Computed values

LDA gives RbNaH₂I₄ (space group I222, no. 23) a formation energy of -0.98 eV per atom. SevenNet-0 (machine-learned potential) gives YScAu₂O₆ (space group P2/m, no. 10) a formation energy of -1.81 eV per atom. PBEsol predicts that CsNaSe (space group P4/nmm, no. 129) (in the unit cell of RbNaSe) has a lowest optical phonon at the zone centre (negative if imaginary) of 53.07 cm⁻¹, a mean electronic relative permittivity of 4.338, a long-wavelength refractive index (mean over directions) of 2.083 and a birefringence (extraordinary less ordinary index) of 0.003. PET-MAD-S 1.6 (machine-learned potential) predicts that Sc2AuIn (space group P4/mmm) (remark: without LO-TO splitting) has a highest zone-center phonon of 206 cm⁻¹. optB88-vdW predicts that CH₃Cl (space group Cmc2₁, no. 36) (external pressure of 3 GPa) has a volume of 9.7 Å³ per atom. evGW@r2SCAN predicts that kawazulite (Bi₂Te₂Se) (under uniaxial strain of +1.5% in the [1-100] direction) has a calculated band gap of 0.61 eV. When unstrained Bi2Te2Se (kawazulite, rhombohedral tetradymite-type, R-3m) is measured, the band gap is 0.3 eV (single crystal, 295 K, infrared reflectance with Kramers-Kronig analysis). PBEsol predicts that CaFeOS (space group Cmc2₁, no. 36) (in the unit cell of CaCoOS) has a density of states within about 0.4 eV of the Fermi level of 0.590 states/eV per atom, a highest zone-centre vibration of the computed cell of 577.5 cm⁻¹ and a largest spin moment on one atom of 2.531 μB. HSE06 predicts that MgAs2O6 (space group P-31m) (-2.4% uniaxial strain along [11-20]) (remark: without LO-TO splitting) has a highest zone-center phonon of 786 cm⁻¹. LDA predicts that YNi4Sn (space group Cmmm) has a volume of 14.3 Å³ per atom. SevenNet-0 (machine-learned potential) predicts that V₂CGe (space group C2/m, no. 12) (remark: doubtful: the cell is unstable against strain in DFT) has a bulk modulus of 176 GPa. Experiment gives V2CGe (MAX phase, P63/mmc) a bulk modulus of 165 GPa. mTASK gives In₅AlP₄As₂ (space group P3m1, no. 156) (+2.4% biaxial strain in (0001), no Poisson relaxation) a calculated smallest direct gap of 1.418 eV. r2SCAN+rVV10 predicts that PtMnSe₄ (space group P2/m, no. 10) (remark: not the ground state) has a magnetic moment of 0.51 μB per atom. HISS gives Ba₃In₂As₃P (space group C2, no. 5) (external pressure of 1 GPa) a calculated smallest direct gap of 1.798 eV. LDA gives CoCu5 (space group Cmmm) a density of states within about 0.2 eV of the Fermi level of 0.884 states/eV per atom, a spin polarisation near the Fermi level of -62.37 % and a largest spin moment on one atom of 1.135 μB. HSE06 gives ZnHgTe2 (space group Pmn21) (at 1 GPa) a volume of 31.3 Å³ per atom. PBEsol gives SnCu (space group R-3m, no. 166) a formation energy of 0.12 eV per atom. TM gives ordered PdAl₁.₇₅In₀.₂₅ (space group P-43m, no. 215) a density of states within about 0.4 eV of the Fermi level of 0.405 states/eV per atom and an energy of mixing from PdAl2 and PdIn2 in the Fm-3m structure of 22.00 meV/atom. HSE06 predicts that ordered Ga₀.₅Al₀.₅O (space group R-3m, no. 166) (under uniaxial strain of -1.2% in the [1-100] direction) has a volume of 10.2 Å³ per atom. GW (G0W0@r2SCAN) gives Ag2HgCl2Br2 (space group C2) (+3.38% shear strain between [001] and [010]) a calculated band gap of 2.95 eV. PBEsol predicts that MnCoNi4 (space group Pmm2) has a longitudinal speed of sound in a polycrystal of 5.894 km/s, a transverse speed of sound in a polycrystal of 3.376 km/s and an elastic Debye temperature of 509.1 K. optPBE-vdW predicts that Y₂Ga (space group I4/mmm, no. 139) has a density of states within about 0.2 eV of the Fermi level of 0.931 states/eV per atom and a mean Fermi velocity of 2.624 10⁵ m/s. HSE06 gives LuYBi2 (space group C2/m) a calculated band gap of 0.00 eV. HSE06 gives BaAlBO₃F₂ (space group P6₃/m, no. 176) a calculated smallest direct gap of 8.520 eV. Experiment gives BaAlBO3F2 (P-62c) an optical gap of 7.52 eV (UV absorption edge). vdW-DF2 gives CuF3 (space group R-3c) a volume of 12.4 Å³ per atom. PBEsol gives Sn2GeSeS2 (space group Cm) a density of 5.405 g/cm³, a mean distance to the nearest neighbour of 2.682 Å, a lattice constant a of 20.93 Å, a lattice constant b of 4.008 Å, a lattice constant c of 7.038 Å and a β of the conventional cell of 109.4 °. PET-OMat-S (machine-learned potential) predicts that rhombohedral Al4C3 (space group R-3m) (-0.5% uniaxial strain along [1-100]) has an energy relative to the unstrained cell of 0.256 meV/atom and a uniaxial stress, positive in tension of -1.381 GPa. PET-OMat-S (machine-learned potential) predicts that reidite (zirconium orthosilicate) has a volume of 10.1 Å³ per atom. Measurements on it find a volume of 10.09 Å³/atom (diffraction). PBEsol gives SrCoAl6 (space group P4/mmm) an elastic constant C33 of 139.3 GPa, an elastic constant C44 of 51.37 GPa, a Poisson's ratio (Hill average) of 0.238, a longitudinal speed of sound in a polycrystal of 6.481 km/s, a transverse speed of sound in a polycrystal of 3.799 km/s and an elastic Debye temperature of 473.0 K. HISS predicts that Ta₄Mo (space group R-3m, no. 166) (under uniaxial strain of +2.25% in the [11-20] direction) has a calculated band gap of 0.00 eV. HSEsol+SOC gives TaZn₃ (space group P4/mmm, no. 123) a volume of 14.6 Å³ per atom. r2SCAN gives Ni₂In₃ (space group P-3m1, no. 164) (ε_biax = +1% in the (11-20) plane) a lattice constant a of 4.398 Å, a lattice constant c of 5.363 Å, a density of 8.619 g/cm³, a mean distance to the nearest neighbour of 2.640 Å, a shortest distance from In to its first shell of neighbours of 2.633 Å and a longest distance from In to its first shell of neighbours of 3.184 Å. When unstrained Ni2In3 (P-3m1) is measured, a = 4.39 Å (experimental value quoted from a crystallographic compilation). PBEsol gives KNa₂AsS₄ (space group I-42m, no. 121) an electron effective mass of 0.72 electron masses.